Computed values

Mo4S5Se3 in Cm was studied in optB88-vdW (remark: doubtful: it includes the strain energy of another functional's geometry), where its formation energy from the elements equals -0.9 eV/atom.
Within PET-MAD-S 1.6 (machine-learned potential), cubic Sn$_7$C in P$\bar{4}$3m ([001]–[110] shear strain: +4.5%) is found to have a lowest zone-center optical phonon frequency (negative if imaginary) of 50.39 cm⁻¹.
orthorhombic Ti$_3$Ru$_3$IrRh$_2$Al$_3$ in Imm2 was studied in BEEF-vdW, where its formation energy from the elements equals -1.0 eV/atom.
hexagonal GaN in P6$_3$/mmc was studied in r²SCAN+D3(BJ) (remark: doubtful: it includes the strain energy of another functional's geometry), where its formation energy from the elements equals -0.1 eV/atom. Experiment gives GaN (P63mc) a formation enthalpy of -100 kJ/mol.
tetragonal MgInBr$_2$Cl in P4/mmm was studied in PBEsol, where its Debye temperature from elastic constants equals 229.0 K.
rhombohedral CaBr$_2$ in R$\bar{3}$m (in the CaCl$_2$ lattice) was studied in M05, where its calculated E$_{gap}$ equals 6.4 eV.
tetragonal ZnSnP$_2$ in P$\bar{4}$m2 was studied in PBEsol (remark: without LO-TO splitting), where its highest-frequency Γ mode without LO–TO splitting equals 330 cm⁻¹.
Within r²SCAN, rhombohedral HgMn$_3$S$_2$Te$_2$ in R3m (remark: not the ground state) is found to have a lowest zone-center optical phonon frequency (negative if imaginary) of 20.31 cm⁻¹.
monoclinic C$_2$H$_3$AgClN in P2$_1$/m was studied in r²SCAN+D3(BJ), where its lowest zone-center optical phonon frequency (negative if imaginary) equals 21.92 cm⁻¹.
Within RPA@r²SCAN, tetragonal ZrO$_2$ in P4$_2$/nmc is found to have a formation energy from the elements of -3.7 eV/atom. As measured, ZrO2 (baddeleyite, P21/c) has a formation enthalpy of -258.2 kcal/mol.
Within r²SCAN, orthorhombic LiZnP in Cmc2$_1$ is found to have a maximum phonon frequency at Γ (simulation cell) of 363.8 cm⁻¹.
Within PET-OMat-S (machine-learned potential), hexagonal CoCu$_2$Sn$_2$ in P$\bar{6}$m2 is found to have an elastic stiffness coefficient c$_{44}$ of 46.12 GPa, a Poisson's ratio (Hill) of 0.298, a longitudinal wave speed c$_L$ in a polycrystal of 4.592 km s⁻¹, an aggregate shear-wave velocity V$_S$ of 2.462 km s⁻¹ and a Debye temperature from elastic constants of 321.3 K.
Within MS-B86bl, CsMgCuSe2 in Cmme (remark: doubtful) is found to have an effective mass of electrons of 0.44 mₑ.
rhombohedral InBNP in R3m (pressurized to 15 GPa) was studied in HSEsol, where its calculated E$_g$^dir equals 1.111 eV.
rhombohedral PtNi$_2$Ge$_4$ in R$\bar{3}$m was studied in MACE-MPA-0 (machine-learned potential), where its Hill-averaged shear modulus G$_H$ equals 41.45 GPa, its VRH-averaged elastic modulus E equals 111.8 GPa, its elastic stiffness coefficient c$_{11}$ equals 154.6 GPa, its elastic stiffness coefficient c$_{12}$ equals 106.8 GPa, its elastic stiffness coefficient c$_{13}$ equals 85.98 GPa and its elastic stiffness coefficient c$_{33}$ equals 257.5 GPa.
cubic MnCoNiZn in F$\bar{4}$3m was studied in PET-OMat-S (machine-learned potential), where its formation energy from the elements equals -0.1 eV/atom.
Within HISS, Ta3Mo3Al2C4 in P-3m1 is found to have an electronic density of states near the Fermi level (within about 0.4 eV) of 0.334 states/eV per atom.
Within vdW-DF3-opt2, trigonal Al$_6$P$_2$AsSb$_3$ in P3m1 (+3% biaxial strain parallel to (11$\bar{2}$0)) is found to have a volume of 26 A^3/atom.
monoclinic SnHf$_2$SiO$_8$ in C2/m (in the SnGe$_2$SiO$_8$ lattice) was studied in B3LYP, where its calculated E$_{gap}$ equals 4.8 eV.
Within PBEsol, rhombohedral Hf$_2$AuC in R3m is found to have a volume of 16 A^3/atom.
tetragonal BeZnTe$_2$ in P$\bar{4}$m2 (+0.8% uniaxial strain parallel to [110]) was studied in PET-OMat-S (machine-learned potential), where its strain energy per atom equals 0.310 meV/atom and its applied uniaxial stress (σ > 0 for tension) equals 0.453 GPa.
tetragonal Ga$_2$SnS in I$\bar{4}$2d was studied in PBEsol, where its volume equals 25 A^3/atom.
Within HSE06, monoclinic ZnPt$_5$ in C2/m is found to have a volume of 15 A^3/atom.
tetragonal Mg$_2$AgAlSe$_4$ in I$\bar{4}$2m (+1.6% biaxial strain parallel to (001)) was studied in HSE06, where its volume equals 26 A^3/atom.
InAl4N5 in R-3m was studied in vdW-DF, where its effective mass of electrons equals 0.53 mₑ.
SrCuGe3 in I4mm was studied in rev-vdW-DF2, where its volume equals 21 A^3/atom.
orthorhombic Mo$_5$RuCuAl in Pmm2 was studied in r²SCAN, where its electron-phonon resistivity at 300 K equals 41 μΩ·cm.
K2CdTe2 in Ibam was studied in PBEsol, where its direction-averaged hole mass m$_h$ (harmonic mean) equals 0.667 mₑ, its Hill-averaged shear modulus G$_H$ equals 6.37 GPa, its VRH-averaged elastic modulus E equals 16.99 GPa, its Poisson's ratio (Hill) equals 0.335 and its longitudinal wave speed c$_L$ in a polycrystal equals 2.541 km s⁻¹.
rhombohedral VS$_2$ in R$\bar{3}$m was studied in r²SCAN+D3(BJ), where its unit-cell edge length a equals 3.234 Å, its unit cell dimension c equals 17.70 Å, its crystal density equals 3.576 g/cm^3, its mean nearest-neighbor separation equals 2.351 Å, its shortest bond length from V to its first coordination sphere equals 2.351 Å and its longest center-to-vertex distance in the V coordination polyhedron equals 2.351 Å.
trigonal InGaN$_2$ in P3m1 (-1% uniaxial strain parallel to [0001]) was studied in WC, where its calculated E$_{gap}$ equals 0.4 eV. When In0.5Ga0.5N (alloy, wurtzite, P63mc) is measured, the band gap is 1.75 eV (film, 295 K, optical absorption).
monoclinic Cs$_2$BaCaZnSe$_4$ in Cm was studied in r²SCAN+D3(BJ) (remark: doubtful: it includes the strain energy of another functional's geometry), where its formation energy from the elements equals -1.6 eV/atom.
Within r²SCAN-L, D022 VNi$_3$ in I4/mmm (-0.8% uniaxial strain parallel to [001]) is found to have an electronic density of states near the Fermi level (within about 0.2 eV) of 0.663 states/eV per atom, a ⟨v$_F$⟩ of 2.711 10⁵ m/s, a strain energy per atom of 0.414 meV/atom and an applied uniaxial stress (σ > 0 for tension) of -1.673 GPa.